DFT results

Calculations on TaSbS5 in Pm, No. 6 with AM05 (remark: doubtful: it includes the strain energy of another functional's geometry) yield a formation energy per atom of -0.32 eV per atom. With PBE, we obtain for β-Si3N4 in P63/m, No. 176 (P63 before optimization) a density ρ of 3.133 g/cm³, a mean nearest-neighbour distance of 1.744 Å, a lattice constant a of 7.662 Å, a c-axis length of 2.925 Å and a smallest separation between any silicon atom and another atom of 1.742 Å. In experiments on it, the density is 3.2 g/cm³ (β, whisker) and a = 7.602, c = 2.907 Å (β). Calculations on Ga2Al3PSb4 in R3m, No. 160 (+2% equibiaxial strain in (0001), other strain components zero) with r2SCAN yield a mean nearest-neighbour distance of 2.604 Å, a shortest Ga–X distance (X in the first shell) of 2.664 Å and a distance from Ga to its farthest first-shell neighbor of 2.670 Å. Calculations on KNa2AuO2 in I4mm, No. 107 with PBEsol (remark: without LO-TO splitting) yield a highest Γ-point phonon frequency of 587 cm⁻¹. Calculations on V2S5 in Cmmm with PBEsol (remark: doubtful: it includes the strain energy of another functional's geometry) yield a formation energy per atom of -0.46 eV per atom. With PBEsol, we obtain for ordered AlP0.4As0.6 in I-4m2, No. 119 ([100] axis strained uniaxially by +2%) (remark: without LO-TO splitting) a highest Γ-point phonon frequency of 437 cm⁻¹. With PBEsol, we obtain for Ag2GaAlO4 in C2/m, No. 12 a lattice constant a of 11.84 Å, a lattice parameter b of 2.885 Å, a c-axis length of 5.085 Å, a density ρ of 7.201 g/cm³, a mean nearest-neighbour distance of 2.065 Å and a lattice parameter β (conventional cell) of 91.42 deg. Calculations on ZrO2 in C2/m with PBE yield a polycrystalline shear modulus in the Voigt-Reuss-Hill approximation of 46.63 GPa and a VRH-averaged elastic modulus E of 127.4 GPa. In the lab, ZrO2 (monoclinic, P21/c) shows a shear modulus of 96.5 GPa. In the lab, ZrO2 (phase not stated) shows a Young's modulus of 200 GPa (structural ceramic). With r2SCAN, we obtain for rutile SnO2 an average volume per atom of 12.1 Å³ per atom. In the lab, it shows a volume of 11.92 Å³/atom (diffraction). Calculations on ordered Al0.75In0.25N in I4/mmm, No. 139 with SCAN (remark: doubtful) yield a CBM effective mass of 0.33 m_e. With PBEsol, we obtain for Ti6ZnSn in P-6m2 an average volume per atom of 16.5 Å³ per atom. With PBE, we obtain for alpha-Ta5Si3 in I4/mcm, No. 140 ((110) in-plane biaxial strain of -3%) a relative change in the (110) interplanar spacing of 2.195 %.